Calculated properties

Crystal & Space group & System & Functional & Calculated direct gap Eg,dir [eV] & experimental value \\
\hline
In6WO12 & R-3 & - & PBE0 & 4.453 & - \\
ordered Ge0.5Si0.5C & P-6m2, no. 187 & - & HSE06+D3(BJ) & 2.435 & - \\
Sr2ScPO6 & I4/mmm & on the lattice of Sr2ScSbO6 & HSE06 & 4.792 & - \\
Al1 Ga1 O8 Sb2 & P2, no. 3 & - & PBEsol & 1.800 & - \\
w-boron nitride & - & +2.4% [1-100] uniaxial strain, lateral dimensions fixed & r²SCAN & 8.423 & BN (hexagonal (h-BN), P63/mmc): smallest direct gap 6.45 eV (film, doped, 300 K, photocurrent excitation spectroscopy) \\
magnesium metasilicate (MgSiO3) & Ibam, no. 72 & [001], [010] shear strain component = +2.25% & evGW0@r2SCAN & 8.017 & unstrained MgSiO3 (enstatite, Pbca): band gap 8.8 eV (300 K, normal-incidence specular reflectance) \\
wurtzite cadmium(II) telluride & P63mc, no. 186 & +1% [0001] uniaxial strain, lateral dimensions fixed & r²SCAN & 1.155 & CdTe (P63mc): band gap 1.47 eV (film, UV-Vis absorption) \\
F1 La1 Te1 & P63/mmc, no. 194 & - & r2SCAN0 & 2.586 & - \\
In1 P1 S3 & Immm, no. 71 & - & HSE06 & 2.712 & - \\
Au1 Lu1 S1 Se1 & R-3m, no. 166 & lattice fixed to that of LuAgSSe & HSE06 & 1.892 & - \\
sodium strontium lead iodide Na2SrPbI6 & R3, no. 146 & - & LDA & 3.232 & - \\
aluminium niobate (AlNbO4) & Pnc2, no. 30 & +2.4% axial strain in the [100] direction & vdW-DF-cx & 3.236 & - \\